{"formula": "rhombohedral ordered Mg0.5Cd0.5O", "sg": "R-3m", "xc": "HSE06", "calculated minimum direct energy gap [eV]": 3.42}
{"formula": "monoclinic Sc2HfO5", "sg": "C2/c", "xc": "HSE06", "calculated minimum direct energy gap [eV]": 5.96, "calculated band gap in the presence of spin-orbit coupling [eV]": 5.84}
{"formula": "monoclinic LiNbMoS4", "sg": "P2/m", "xc": "HSE06+D3", "calculated minimum direct energy gap [eV]": 1.86, "theoretical density [g/cm³]": 4.94, "energy relative to competing phases [meV per atom]": 36}
{"formula": "monoclinic ZnWO4", "sg": "C2/m", "xc": "r²SCANh", "calculated minimum direct energy gap [eV]": 4.06, "calculated band gap in the presence of spin-orbit coupling [eV]": 3.54, "theoretical density [g/cm³]": 6.81, "energy relative to competing phases [meV per atom]": 30, "experiment": "ZnWO4 (sanmartinite, P2/c): density = 7.872 g/cm³ (X-ray density)"}
{"formula": "W2TeSe3", "sg": "P-6m2", "xc": "HSE06+D3", "calculated minimum direct energy gap [eV]": 1.66, "calculated band gap in the presence of spin-orbit coupling [eV]": 1.17, "theoretical density [g/cm³]": 9.06, "energy relative to competing phases [meV per atom]": 83}
{"formula": "monoclinic BaMgTaN3", "sg": "C2/c", "xc": "r²SCAN", "calculated minimum direct energy gap [eV]": 2.12}
{"formula": "calcite-type GaBO3", "sg": "R-3c", "xc": "HSE06", "calculated minimum direct energy gap [eV]": 6.24, "calculated band gap in the presence of spin-orbit coupling [eV]": 6.24, "theoretical density [g/cm³]": 4.98, "energy relative to competing phases [meV per atom]": -8}
{"formula": "monoclinic LiCaAlBi2", "sg": "P2/m", "xc": "HSE06", "calculated minimum direct energy gap [eV]": 0.13, "theoretical density [g/cm³]": 5.88}
{"formula": "trigonal ZnGaON", "sg": "P3m1", "xc": "HSEsol", "calculated minimum direct energy gap [eV]": 2.69, "theoretical density [g/cm³]": 6.06, "energy relative to competing phases [meV per atom]": -7}
{"formula": "BiScS3", "sg": "R3m", "xc": "HSE06", "calculated minimum direct energy gap [eV]": 2.25}
{"formula": "α-SnSe", "sg": "Pnma", "xc": "HSE06", "calculated minimum direct energy gap [eV]": 1.04, "theoretical density [g/cm³]": 5.99, "energy relative to competing phases [meV per atom]": 7, "experiment": "smallest direct gap = 1.05 eV (orthorhombic layered Pmcn, 300 K, polarised white-light reflection/transmission), density = 6.18 g/cm³ (theoretical (fully dense) density)"}
{"formula": "tetragonal Hf3Zr4GeO16", "sg": "P-4", "xc": "HSE06", "calculated minimum direct energy gap [eV]": 5.99, "theoretical density [g/cm³]": 7.78, "energy relative to competing phases [meV per atom]": 26}